Simulation summary

BaAc6Sb4Te2Se in I4/mmm was studied in r2SCAN+rVV10, where its bulk modulus equals 53 GPa.
Within DFT-r2SCAN, ScAl2 in P6/mmm is found to have a volume of 18 Å³/atom.
Within HISS, AgZn6Al17O32 in P-4m2 is found to have a calculated band gap by HISS of 4.10 eV.
Within DFT-r2SCAN, the (10-10) surface of CuSbTe in P-3m1 (remark: perhaps lowered by a distortion) is found to have a surface energy of 0.3 J/m2.
Within r2SCAN+U, CaNiO3 in P6_322 is found to have a volume of 12 Å³/atom.
Experimentally, SrY2O4 (Pnma) has a band gap of 6.1 eV (vacuum-ultraviolet reflectance) and a density of 5.28 g/cm³ (polycrystal, 298 K, 98.8% dense, geometric measurement). Within HSEsol, SrY2O4 in R3m is found to have a calculated least direct gap of 5.26 eV, a calculated band gap with spin-orbit coupling of 5.13 eV, a density of 4.83 g/cm³ and an energy above competing phases of 99 meV/atom.
Y2BiScO6 in R-3 was studied in DFT-r2SCAN (remark: without LO-TO splitting), where its top optical phonon equals 606 cm-1.
Within DFT-r2SCAN, KAg2PaTe4 in C2/m is found to have a net moment of 0.0 μB/atom.
Interstitial H in LiCuZnTe2 in R3m was studied in the study of a defect (r2SCAN, against HSE06's band edges, with one trapped carrier's self-interaction removed), where its defect's formation energy in mid-gap, under the growth that favours it equals 1.88 eV.
Zr3Cu2P4 in R-3m was studied in DFT-r2SCAN, where its energy of formation equals -1.1 eV/atom.
Pt6SnSb in P4mm was studied in DFT-r2SCAN, where its shear modulus equals 51 GPa and its Young's modulus equals 142 GPa.
Within DFT-r2SCAN, ZrRu4Ga3 in R-3m is found to have a net moment of 0.0 μB/atom.
The (011) face of orthorhombic RhGe (slab: large) was studied in DFT-r2SCAN, where its adsorption energy of H2O by r2SCAN equals -0.34 eV, its adsorption energy of NH3 by r2SCAN equals -0.69 eV and its adsorption energy of H2O less that of NH3 by r2SCAN equals 0.35 eV.
Th3Zr3CN5 in Cm was studied in DFT-r2SCAN, where its calculated band gap equals 0.0 eV.
Ni8Cu3In4Sn4 in Amm2 (slab: large) was studied in DFT-r2SCAN, where its adsorption energy of H by r2SCAN equals -0.65 eV and its adsorption energy of H less that of CH3 by r2SCAN equals -1.38 eV.
Within DFT-r2SCAN, PbMg39O40 in Fmmm is found to have a net moment of 0.0 μB/atom.
Within DFT-r2SCAN, KMgP in P4/nmm is found to have a volume of 25 Å³/atom.
Within an estimate of Ce³⁺'s light (r2SCAN+U ΔSCF and a learned potential's force constants), CaY2ZnAl2Hf2O12 in I-42d is found to have an estimated Stokes shift of Ce³⁺ of 0.27 eV and an estimated width of each of Ce³⁺'s two emission bands at 300 K of 220 meV.
Within DFT-r2SCAN, the (01-12) face of Ca3MoO6 in R-3 is found to have a surface energy of 1.1 J/m2.
Experimentally, RbAu (Pm-3m) has a volume of 34.64 Å³/atom (diffraction). Within DFT-HSE06, RbAu in P6_3/mmc is found to have a volume of 56 Å³/atom.
Within DD-r2SCANH with spin-orbit coupling, BaPbMgTeO6 in F-43m is found to have an excess of the least direct gap over the band gap by DD-r2SCANH of 0.06 eV.
YbPtInGa in Pnma was studied in DFT-r2SCAN, where its net moment equals 0.0 μB/atom.
Cs3LuH6 in P2_1/c was studied in DFT-HSE06, where its net moment equals 0.0 μB/atom.
Mo7Tc2Tl in P4/nmm (no spin) was studied in r2SCAN+rVV10, where its volume equals 16 Å³/atom.
Within DFT-r2SCAN, La4Y2O9 in C2/m is found to have a bulk modulus of 124 GPa.
Within DFT-r2SCAN, Sr4Zr2TiO8Se2 in Pc is found to have an energy of formation of -3.2 eV/atom.
Ba4PoS3 in C2/m was studied in r2SCAN+rVV10, where its volume equals 36 Å³/atom.
In2(CN2)3 in R-3c was studied in DFT-HSE06, where its calculated band gap equals 3.4 eV.
A neutral vacancy on the Ni sublattice in TaNi13Pd2Al4 in P4/m was studied in DFT-r2SCAN, where its change of the net moment by a vacancy equals -0.49 μB.
Within DFT-HSE06, HfSnO3 in P2_1/c is found to have a calculated least direct gap of 3.03 eV, a calculated band gap with spin-orbit coupling of 2.98 eV, a density of 7.25 g/cm³ and an energy above competing phases of 41 meV/atom.
Within DFT-r2SCAN, ScHf4Ir2Cu3Sn2Ge3 in C2 is found to have a density of 10.45 g/cm³, an energy above competing phases of 69 meV/atom and a cohesive energy of 5.51 eV/atom.
Within DFT-r2SCAN, Ti2Co5Al3 in R-3m is found to have a net moment of 0.0 μB/atom.